Benchmark for BaAg8S5 (P21/m)

### Volume
| source | value | notes |
|---|---|---|
| expt. | 20.58 Å³/atom | diffraction |
| r2SCAN+rVV10 | 20.39 Å³/atom | calculated |
| r2SCAN | 20.92 Å³/atom | calculated |